Computed values

With r2SCAN, we obtain for Pt2CoNiCu2Al4 in Cm a density of 8.623 g/cm³, a mean distance to the nearest neighbour of 2.438 Å, a lattice constant a of 12.25 Å, a lattice constant b of 4.056 Å, a lattice constant c of 7.030 Å and a β of the conventional cell of 125.0 °.
Calculations on BaCa8As5P in P1 with PBEsol yield a density of 3.331 g/cm³, a mean distance to the nearest neighbour of 2.905 Å, a lattice constant a of 8.246 Å, a lattice constant b of 8.263 Å, a lattice constant c of 8.700 Å and a mean distance from As to its 7 nearest neighbours of 3.062 Å.
Calculations on SrRhO3 in Imma with r2SCAN yield a density of 6.532 g/cm³, a mean distance to the nearest neighbour of 2.083 Å, a lattice constant a of 5.497 Å, a lattice constant b of 7.832 Å, a lattice constant c of 5.633 Å and a mean distance from the Rh site to its 6 nearest neighbours of 2.001 Å.
With r2SCAN+D3(BJ), we obtain for BiInSb2S6 in R3m a density of 5.207 g/cm³, a mean distance to the nearest neighbour of 2.680 Å, a lattice constant a of 3.901 Å, a lattice constant c of 55.16 Å and a mean distance from the S site to its first shell of neighbours of 2.762 Å.
Calculations on HfZr2MoN4 in P-6m2 with r2SCAN yield a density of 9.349 g/cm³, a mean distance to the nearest neighbour of 2.226 Å, a lattice constant a of 3.088 Å, a lattice constant c of 11.03 Å and a mean distance from the Mo site to its 6 nearest neighbours of 2.193 Å.
With HSE06+D3, we obtain for Y2SSe2 in R-3m a density of 4.444 g/cm³, a mean distance to the nearest neighbour of 2.766 Å, a lattice constant a of 4.063 Å, a lattice constant c of 28.84 Å and a mean distance from the Y site to its 6 nearest neighbours of 2.828 Å.
With PBEsol, we obtain for tantalum phosphide in Pnma a density of 11.20 g/cm³, a mean distance to the nearest neighbour of 2.479 Å, a lattice constant a of 5.937 Å, a lattice constant b of 3.298 Å, a lattice constant c of 6.415 Å and a mean distance from the Ta site to its 6 nearest neighbours of 2.558 Å. Experimentally, TaP (tetragonal, I41md) has a density of 11.15 g/cm³ (theoretical density).
With r2SCAN, we obtain for Pd2LiSn in Fm-3m a density of 9.016 g/cm³, a mean distance to the nearest neighbour of 2.726 Å, a lattice constant a of 6.294 Å and a mean distance from the Li site to its 8 nearest neighbours of 2.726 Å. As measured, it has a = 6.264 Å (Heusler L21, 300 K, powder XRD).
Calculations on YLu3Al4 in Im-3m with r2SCAN yield a density of 6.862 g/cm³, a mean distance to the nearest neighbour of 3.050 Å, a lattice constant a of 7.043 Å, a mean distance from Y to its 8 nearest neighbours of 3.050 Å and a mean distance from Lu to its 8 nearest neighbours of 3.050 Å.
With PBEsol, we obtain for BaPtGa in P4/nmm a density of 8.348 g/cm³, a mean distance to the nearest neighbour of 2.808 Å, a lattice constant a of 4.582 Å, a lattice constant c of 7.620 Å and a mean distance from the Pt site to its 4 nearest neighbours of 2.570 Å.
Calculations on Sn4SSe2Te in R3m with r2SCAN yield a density of 5.803 g/cm³, a mean distance to the nearest neighbour of 2.899 Å, a lattice constant a of 4.268 Å, a lattice constant c of 43.13 Å and a mean distance from the Sn site to its 6 nearest neighbours of 3.060 Å.
With r2SCAN, we obtain for Cs2LiTlCl6 in Fm-3m ((001)-plane biaxial strain: +1.5%) a density of 3.962 g/cm³, a mean distance to the nearest neighbour of 2.805 Å, a shortest distance from Li to its first shell of neighbours of 2.536 Å, a longest distance from Li to its first shell of neighbours of 2.688 Å and a strain normal to the (001) plane of -1.355 %.
Calculations on TaNb2Co2Mo in Cmmm with r2SCAN yield a density of 10.81 g/cm³, a mean distance to the nearest neighbour of 2.569 Å, a lattice constant a of 3.456 Å, a lattice constant b of 4.286 Å, a lattice constant c of 12.04 Å and a mean distance from the Co site to its 8 nearest neighbours of 2.645 Å.
Calculations on NbV3O10 in Pm with r2SCAN+D3(BJ) yield a density of 3.812 g/cm³, a mean distance to the nearest neighbour of 1.722 Å, a lattice constant a of 4.093 Å, a lattice constant b of 3.614 Å, a lattice constant c of 11.95 Å and a β of the conventional cell of 90.31 °.
Calculations on Sc2P in P4/nmm with r2SCAN yield a density of 3.616 g/cm³, a mean distance to the nearest neighbour of 2.707 Å, a lattice constant a of 3.902 Å, a lattice constant c of 7.292 Å and a mean distance from the P site to its 9 nearest neighbours of 2.796 Å.
Calculations on In3GaN2SbP in Cm with r2SCAN yield a density of 5.943 g/cm³, a mean distance to the nearest neighbour of 2.215 Å, a lattice constant a of 14.26 Å, a lattice constant b of 3.910 Å, a lattice constant c of 6.735 Å and a β of the conventional cell of 117.7 °.